First-principles data

| formula | space group | case | functional | remark | result | experiment |
|---|---|---|---|---|---|---|
| LiNbO3-type ZnTiO3 | No. 161 | selenium on the titanium site (Se_Ti), 1 in 8 | HLE16 | - | theoretical maximum gap around the Fermi energy 2.607 eV; theoretical gap between the highest occupied and lowest unoccupied levels 2.607 eV | undoped ZnTiO3 (R-3): band gap = 3.1 eV |
| EuBrI | No. 62 | neutral bromine-site vacancy (V_Br), 24-atom cell | HSE06 hybrid DFT | doubtful | theoretical maximum gap around the Fermi energy 1.812 eV | - |
| Cd6Zn2SSe7 | No. 156 | neutral selenium-site vacancy (V_Se) (site 5 of 7), 48-atom cell | DFT (PBEsol) | - | theoretical maximum gap around the Fermi energy 0.622 eV; theoretical gap between the highest occupied and lowest unoccupied levels 0.622 eV | - |
| Si | No. 206 | - | HSE12 | - | theoretical maximum gap around the Fermi energy 0.284 eV; theoretical gap between the highest occupied and lowest unoccupied levels 0.284 eV | band gap = 0.03 eV (far-infrared transmission) |
| TlHgGaF6 | No. 149 | indium on the thallium site (In_Tl), 12.5% In | HSE06 hybrid DFT | - | theoretical maximum gap around the Fermi energy 3.288 eV; theoretical gap between the highest occupied and lowest unoccupied levels 3.288 eV | - |
| Ba2ZrS2Te2 | I4/mmm | neutral He interstitial, 35-atom cell | HSE06 hybrid DFT | - | theoretical maximum gap around the Fermi energy 0.614 eV; theoretical gap between the highest occupied and lowest unoccupied levels 0.614 eV | - |
| K2NaRhH6 | No. 164 | neutral hydrogen-site vacancy (V_H), 30-atom cell | Hartree-Fock | doubtful | theoretical maximum gap around the Fermi energy 7.484 eV | - |
| alpha-Mg2C3 | - | lead on the magnesium site (Pb_Mg), 1 in 16 | HSE06 hybrid DFT | - | theoretical maximum gap around the Fermi energy 2.093 eV; theoretical gap between the highest occupied and lowest unoccupied levels 2.093 eV | - |
| NiAs-type BaO | - | lutetium on the barium site (Lu_Ba), 12.5% Lu | HSE06 hybrid DFT | doubtful: the k-mesh, or the interpolation on it, may be too coarse | theoretical maximum gap around the Fermi energy 3.700 eV; total magnetization of the cell 0.250 Bohr magnetons; highest spin magnetic moment among all atomic sites 0.011 Bohr magnetons | undoped BaO (rocksalt, Fm-3m): band gap = 4.0 eV |
| In2Ga2P3As | No. 1 | neutral gallium-site vacancy (V_Ga) (site 4 of 4), 32-atom cell | CAM-B3LYP | doubtful: the moment doesn't fit the electron count, so bands are partly filled on this k-mesh | theoretical maximum gap around the Fermi energy 0.421 eV; theoretical gap between the highest occupied and lowest unoccupied levels 0.000 eV; total magnetization of the cell 1.5 Bohr magnetons; highest spin magnetic moment among all atomic sites 0.477 Bohr magnetons | - |
| Zn3SSe2 | P3m1 | neutral H interstitial, 36-atom cell | TM | - | theoretical maximum gap around the Fermi energy 1.064 eV; theoretical gap between the highest occupied and lowest unoccupied levels 0.178 eV | - |
| Ga7P6As | No. 160 | neutral interstitial copper (Cu_i), 42-atom cell | r²SCAN+SOC | - | theoretical maximum gap around the Fermi energy 0.893 eV; theoretical gap between the highest occupied and lowest unoccupied levels 0.000 eV | - |